Calculated properties

Within HSE, Cd6Te5Se (Cm) (+0.75% biaxial strain parallel to (010)) is found to have a volume of 34.5 Å³/atom.

Within PET-OMat-S (machine-learned potential), monoclinic Ba2BiTaO6 (under uniaxial strain of -1% in the [001] direction) is found to have a volume of 16.2 Å³/atom.

GaAl2P3 (P3m1) (under uniaxial strain of -1.6% in the [0001] direction) was studied in HSE, where its theoretical smallest direct gap equals 2.856 eV.

Ba2TeBr2 (R-3m) was studied in HSE06+D3(BJ), where its theoretical band gap equals 3.45 eV.

TaTiW2 (Fm-3m) was studied in GGA-PBEsol, where its density of states within about 0.2 eV of the Fermi level equals 1.149 states/eV per atom, its mean Fermi velocity equals 5.412 10⁵ m/s, its shear modulus (Hill average) equals 69.73 GPa, its Young's modulus (Hill average) equals 190.2 GPa, its elastic constant C11 equals 320.9 GPa and its elastic constant C12 equals 189.5 GPa.

Within vdW-DF3-opt2, Pb2MgSSe2 (Imm2) (using the Pb2CdSSe2 cell parameters) is found to have a theoretical band gap of 0.67 eV.

Within PET-OMAD-S (machine-learned potential), Ta2NbMo3 (R-3m) is found to have a lowest optical phonon at the zone centre (negative if imaginary) of 119.2 cm⁻¹.

SrGa2P2 (R-3m) was studied in GGA-PBEsol, where its elastic constant C44 equals 48.04 GPa, its Poisson's ratio (Hill average) equals 0.216, its longitudinal speed of sound in a polycrystal equals 5.374 km/s, its transverse speed of sound in a polycrystal equals 3.235 km/s and its elastic Debye temperature equals 380.6 K.

Within GGA-PBEsol, Hf3TaN4 (Pmm2) (under uniaxial strain of +1.5% in the [100] direction) is found to have a volume of 11.2 Å³/atom.

SrCu2Te2 (I4/mmm) (under uniaxial strain of +2.4% in the [100] direction) was studied in rev-vdW-DF2, where its lowest optical phonon at the zone centre (negative if imaginary) equals -74.21 cm⁻¹.

1T-hafnium(IV) selenide (P-3m1) (under uniaxial strain of -0.8% in the [1-100] direction) was studied in rev-vdW-DF2 (remark: without LO-TO splitting), where its top optical phonon equals 225 cm-1.

Within HSE, Cd3In3P3Se2S (Cm) is found to have a mean distance from S to its 4 nearest neighbours of 2.567 Å and a mean distance from Se to its 4 nearest neighbours of 2.661 Å.

Nb4W (I4/m) (-0.75% biaxial strain parallel to (001)) was studied in MACE-MPA-0 (machine-learned potential), where its volume equals 17.7 Å³/atom.

Within GGA-PBEsol, VTi2SiC4 (P3m1) (under uniaxial strain of -1% in the [11-20] direction) (remark: without LO-TO splitting) is found to have a top optical phonon of 779 cm-1.

LiYPdSi (F-43m) was studied in SevenNet-0 (machine-learned potential), where its lowest optical phonon at the zone centre (negative if imaginary) equals 114.0 cm⁻¹.

Within HSE, CuPt-ordered GaP0.5As0.5 (+0.5% biaxial strain parallel to (0001)) is found to have a theoretical smallest direct gap of 1.827 eV. When GaP0.5As0.5 (alloy, F-43m) is measured, the smallest direct gap is 2.04 eV (polycrystal, 1e+17 carriers per cm³, 300 K, electroreflectance).

Al4NPAs2 (P-42m) was studied in GFN1-xTB (tight binding) (remark: without LO-TO splitting), where its top optical phonon equals 403 cm-1.

Within r²SCAN, AgLuZn (P-62m) is found to have a shear modulus (Hill average) of 37.82 GPa, a Young's modulus (Hill average) of 99.07 GPa, an elastic constant C11 of 131.4 GPa, an elastic constant C12 of 55.25 GPa, an elastic constant C13 of 74.46 GPa and an elastic constant C33 of 109.4 GPa.

RuNiCu (I4mm) was studied in optB88-vdW, where its volume equals 12.3 Å³/atom.

CoNi3Mn2 (P2/m) (using the CoNi3Al2 cell parameters) was studied in HSE, where its density of states within about 0.2 eV of the Fermi level equals 0.120 states/eV per atom, its spin polarisation near the Fermi level equals 75.80 % and its largest spin moment on one atom equals 3.975 μB.

Within SOGGA, Sr4SnTe5 (R-3m) is found to have a volume of 34.9 Å³/atom.

Within DFT-LDA, ReSi (P213) is found to have an energy of formation of -0.33 eV/atom. As measured, it has a formation enthalpy of -10.2 kcal/mol (cubic).

Within HISS, GaSb3Se4Te2 (R3m) (+1.6% biaxial strain parallel to (0001)) is found to have a theoretical band gap of 0.37 eV.

Within DD-RSH-CAM, In5Ga2P5As2 (R3m) is found to have a theoretical band gap of 0.89 eV.

Within HSE, Ni2AgAu (P2/m) (remark: doubtful: the cell isn't fully relaxed) is found to have a density of states within about 0.2 eV of the Fermi level of 0.236 states/eV per atom, a spin polarisation near the Fermi level of -5.80 % and a largest spin moment on one atom of 1.025 μB.

YNbO4 (P2/c) was studied in GGA-PBEsol, where its bulk modulus equals 161 GPa.

Within HSE, NaCeOsH6 (F-43m) (at 8 GPa) is found to have a net moment of 0.11 μB/atom.

Within optB88-vdW, Hf2TaSe3Te3 (P3m1) is found to have a volume of 27.5 Å³/atom.

B4P2BiSb (P-4m2) was studied in rev-vdW-DF2 (remark: without LO-TO splitting), where its top optical phonon equals 681 cm-1.

HfTa2Pt2S10 (C2/m) was studied in rVV10, where its theoretical band gap equals 0.00 eV.

Within r²SCAN, tin(IV) sulfide (Pbca) (remark: without LO-TO splitting) is found to have a top optical phonon of 355 cm-1. Experimentally, SnS2 (P-3m1) has a highest zone-centre phonon of 339 cm⁻¹ (single crystal, room-temperature far-infrared reflectivity).

Within r²SCAN, Li2TlPO4 (I-42m) (under uniaxial strain of -0.5% in the [100] direction) is found to have an energy relative to the unstrained cell of 0.039 meV/atom and a uniaxial stress, positive in tension of -0.203 GPa.